First-principles data

CaPt3Cu2 [P6/mmm] | PET-OMat-S (machine-learned potential) (remark: without LO-TO splitting) | top optical phonon: 261 cm⁻¹
Zn₅CdSe₆ (zinc cadmium selenide) [#157] | DFT-PBEsol | mean lattice thermal conductivity at 300 K: 8.384 W/(m K) | lattice thermal conductivity across the c axis at 300 K: 8.272 W/(m K) | lattice thermal conductivity along the c axis at 300 K: 8.607 W/(m K) | mean lattice thermal conductivity at 300 K with a single isotope of each element: 8.598 W/(m K) [measured: Zn5CdSe6 (alloy, F-43m): thermal conductivity = 3.946 W/(m K) (295 K, photopyroelectric diffusivity and effusivity)]
HfV₃C₂N₂ [#47] | HSE12 | theoretical band gap: 0.0 eV
Sc₂SbAsO₆ [#160], (101̄0) in-plane biaxial strain of +1.6% | hybrid DFT (HSE06) | volume: 15 Å³ per atom
RbCl2F [P4/mmm], +1% uniaxial strain along [100] | vdW-DF-C09 | lowest optical phonon at the zone centre (negative if imaginary): 57.66 cm⁻¹
Fe₄Al₃ intermetallic [#139], +3% [001] uniaxial strain | v2-sregTM | net moment: 1.2 μB per atom
MoCuNi₂ intermetallic [#119] | DFT (r2SCAN) | resistivity at 300 K: 37 μΩ cm
4H-gallium selenide, +2% strain along [112̄0], no Poisson relaxation | r²SCAN+D3(BJ) | theoretical smallest direct gap: 1.258 eV [measured: GaSe (P63mc): band gap = 2.3 eV (film, 3 layers, 77 K, scanning tunnelling spectroscopy)]
Cd₂Zn₂S₃Se [#156] | PET-OMat-S (machine-learned potential) | volume: 24 Å³ per atom
tin dioxide [#61], +1.5% biaxial strain in (001), no Poisson relaxation | CAM-B3LYP (remark: doubtful: this method may have relaxed the cell to another structure than the given one) | lowest optical phonon at the zone centre (negative if imaginary): 69.39 cm⁻¹
SrLi₆F₈ (strontium lithium fluoride) [#148] | DFT (r2SCAN) | lowest optical phonon at the zone centre (negative if imaginary): 132.0 cm⁻¹ | mean electronic relative permittivity: 1.991 | long-wavelength refractive index (mean over directions): 1.411 | birefringence (extraordinary less ordinary index): -0.003
Ta₂CoAl₃ intermetallic [#166] | BEEF-vdW | energy of formation: -0.4 eV per atom
ScCuHfS₄ (scandium copper hafnium sulfide) [#74] | DFT-PBEsol | shear modulus (Hill average): 36.47 GPa | Young's modulus (Hill average): 96.47 GPa | Poisson's ratio (Hill average): 0.323 | longitudinal speed of sound in a polycrystal: 5.234 km/s | transverse speed of sound in a polycrystal: 2.679 km/s | elastic Debye temperature: 332.6 K
Zr₅Ni₃ intermetallic [#123] | DFT-PBEsol (remark: without LO-TO splitting) | top optical phonon: 204 cm⁻¹
InGaO3 [Cmc21], -0.75% uniaxial strain along [100] | r²SCAN+D3(BJ) | lowest optical phonon at the zone centre (negative if imaginary): 71.45 cm⁻¹
NiS2 [Pa-3], on the lattice of AgS2 | HSEsol | net moment: 0.7 μB per atom
InGaAlSb3 [Cc] | DFT (r2SCAN) | density: 5.147 g/cm³ | mean distance to the nearest neighbour: 2.687 Å | lattice constant a: 7.694 Å | lattice constant b: 13.34 Å | lattice constant c: 7.693 Å | β of the conventional cell: 109.5 °
Pb₄MgS₅ (lead magnesium sulfide) [#166], at 0.5 gigapascals | HISS | theoretical band gap: 0.9 eV
SrCdSi [P63/mmc] | DFT-PBEsol | lowest optical phonon at the zone centre (negative if imaginary): 49.47 cm⁻¹
CsRb3H4Po4 [Imm2] | DFT (r2SCAN) | density of states within about 0.4 eV of the Fermi level: 0.439 states/eV per atom
Rb₂Ag₂TiSe₄ (rubidium silver titanium selenide) [#21] | DFT (LDA) | volume: 26 Å³ per atom
Zn₃HgS₂Se₂ [#160] | SevenNet-0 (machine-learned potential) | volume: 24 Å³ per atom
AgCd₂AlTe₄ (silver cadmium aluminum telluride) [#121], (001) in-plane biaxial strain of +3% | hybrid DFT (HSE06) | lattice constant a: 6.671 Å | lattice constant c: 12.10 Å | density: 5.366 g/cm³ | mean distance to the nearest neighbour: 2.723 Å | shortest distance from Cd to its first shell of neighbours: 2.855 Å | longest distance from Cd to its first shell of neighbours: 2.855 Å
Pd2AgSn [Fm-3m] | v2-sregTM | density of states within about 0.2 eV of the Fermi level: 0.382 states/eV per atom | mean Fermi velocity: 9.442 10⁵ m/s